PBEsol gives zinc blende Al0.67Sc0.33N with Ca on 2.08% of the cation sites and Hf on 2.08% of the cation sites (stress-free, one quasi-random Al30Sc16HfCaN48 cell) (remark: not checked against measurements) a unit-cell parameter a of 4.561 Å. RPBE predicts that MnP-type PdSi has an a-axis lattice constant of 5.6773 Å, a lattice parameter b of 3.4586 Å and a c of 6.2463 Å. Experimentally, PdSi (Pnma) has a = 5.617, b = 3.391, c = 6.153 Å (diffraction, on the paper's own axes). r2SCAN+rVV10 predicts that wurtzite Zn0.67Mg0.33O alloyed with Ca at 8.33% of the cation sites (0 GPa, Zn28Mg16Ca4O48 quasirandom supercell, single configuration) (remark: not checked against measurements) has a unit-cell parameter a of 3.288 Å and a lattice parameter c of 5.160 Å. r2SCAN gives Zn-W co-doped wurtzite GaN with 25% Zn and 8.33% W on the cation sites (0 GPa, Ga32Zn12W4N48 quasirandom supercell, single configuration) (remark: not checked against measurements) a unit-cell parameter a of 3.230 Å and a lattice parameter c of 5.236 Å.